First-principles data

DFT-PBE gives calcium hydride fluoride in F-43m, cubic an enthalpy of formation of -2.24 eV atom⁻¹.
DFT-PBEsol gives AgAu6In5 in P3m1, trigonal an enthalpy of formation of 0.00 eV atom⁻¹.
DFT-PBEsol gives HfTi2V2N5 in Immm, orthorhombic ([100]–[001] shear strain: +1.5%) a nearest-neighbor distance averaged over all atoms of 2.064 angstrom, a shortest N–neighbor distance in the first coordination shell of 2.037 angstrom and a longest N bond length in the first coordination shell of 2.210 angstrom.
DFT-PBEsol gives Sn2CSi in Pmm2, orthorhombic a theoretical density of 5.764 g/cm3, a nearest-neighbor distance averaged over all atoms of 2.168 angstrom, a lattice constant a of 3.204 angstrom, a unit-cell parameter b of 4.206 angstrom, a cell length c of 5.931 angstrom and a mean bond length between the C site and its 4 nearest neighbours of 2.093 angstrom.
RPBE predicts that B2 CoTi (remark: doubtful) has a magnetic moment of 0.45 μ_B/atom.
WC gives FeCo2Ni4Au in Pmm2, orthorhombic a magnetic moment of 1.03 μ_B/atom.
PBE+D3(BJ) predicts that NbW2MoS8 in P3m1, trigonal (at 1 GPa) has a lattice constant a of 3.178 angstrom, a cell length c of 23.76 angstrom, a theoretical density of 6.496 g/cm3, a nearest-neighbor distance averaged over all atoms of 2.415 angstrom, a shortest W–neighbor distance in the first coordination shell of 2.410 angstrom and a longest W bond length in the first coordination shell of 2.410 angstrom.
DFT-PBEsol gives MnP-type palladium monosilicide in Pnma, orthorhombic a N(E) within ~0.2 eV of E_F of 0.238 states/eV per atom.
DFT (LDA) predicts that Al2CS in R3m, rhombohedral ((0001) biaxial strain, ε = -2%) has a calculated VBM–CBM gap of 0.72 eV.
PBE+D3(BJ) gives trigonal tellurium in P3_121, trigonal a volume of 31.7 Å³ per atom. Experiment gives it a volume of 33.99 Å³/atom (diffraction).
DFT-r2SCAN gives MnMoN2 in P-6m2, hexagonal (at 3 GPa) a N(E) within ~0.4 eV of E_F of 0.239 states/eV per atom and a largest local spin magnetic moment μ_spin of 3.994 μ_B.
PET-MAD-S 1.6 (machine-learned potential) predicts that alumotantite (aluminum tantalate) (biaxially strained by +1% in the (010) plane, cell otherwise fixed) has a strain energy per atom of 3.573 meV/atom and an average in-plane normal stress (+ tensile, − compressive) of 5.608 GPa.